1. tetragonal NiRuVHf (P4mm), on the lattice of HfTiRuNi: LDA total magnetic moment per atom 0.00 μB/atom
2. Rb2LiMnH6 (P-3m1): LDA total magnetic moment per atom 0.20 μB/atom
3. cubic Mn<sub>7</sub>LaO<sub>12</sub>, at 6 GPa: r2SCAN total magnetic moment per atom 1.40 μB/atom; vs experiment: Mn7LaO12 (C2/m): net moment = 0.2 μB/atom (a remanent moment, at a low temperature, by magnetisation measurements, on a polycrystal)
4. cubic SnCoMn<sub>2</sub> (F-43m): PBEsol (remark: doubtful) total magnetic moment per atom 0.75 μB/atom; vs experiment: saturation moment per atom = 0.745 μB (polycrystal, 5 K, SQUID)
5. orthorhombic TiBrI<sub>2</sub> (Ama2): M06-SX total magnetic moment per atom 0.25 μB/atom
6. CoPt3 (C2/m), spins parallel: PBEsol total magnetic moment per atom 0.68 μB/atom; vs experiment: Co0.25Pt0.75 (Pm-3m): saturation moment per atom = 0.7 μB
7. monoclinic FeRuSr<sub>2</sub>Se<sub>6</sub> (C2/m): PBEsol (remark: not the ground state) total magnetic moment per atom 0.36 μB/atom
8. monoclinic MnCaF<sub>6</sub> (C2/m): r2SCAN total magnetic moment per atom 0.38 μB/atom
9. cubic Ni<sub>3</sub>FeS<sub>4</sub> (P-43m), +1% biaxial strain in the (001) plane: r2SCAN total magnetic moment per atom 0.04 μB/atom
10. thortveitite-type V<sub>2</sub>Mn<sub>2</sub>O<sub>7</sub>: PBEsol (remark: doubtful: it relaxed to a cell whose proportions differ from the given one's by over 8%) total magnetic moment per atom 0.91 μB/atom
11. tetragonal In<sub>3</sub>Ir<sub>4</sub>Fe (P4/mmm), on the lattice of FeIr4Al3: HSE06 total magnetic moment per atom 0.54 μB/atom
12. monoclinic CrCo<sub>2</sub>CuO<sub>4</sub> (C2/m), +2.4% biaxial strain in the (001) plane, other dimensions held: r2SCAN (remark: doubtful: the run may have ended in a false, metastable or unconverged electronic or spin state) total magnetic moment per atom 0.99 μB/atom
13. tetragonal InPt<sub>2</sub>U (I4/mmm): OFR2 total magnetic moment per atom 0.00 μB/atom
14. tetragonal NiMnCoFe<sub>3</sub> (P4mm), on the lattice of Fe3CoPdNi: PBEsol total magnetic moment per atom 1.91 μB/atom
15. layered perovskite NiK<sub>2</sub>F<sub>4</sub>: r2SCAN (remark: not the ground state) total magnetic moment per atom 0.29 μB/atom
16. tetragonal PtCo<sub>5</sub>Mn<sub>2</sub> (P4mm), +3% biaxial strain in the (110) plane, other dimensions held: r2SCAN total magnetic moment per atom 2.12 μB/atom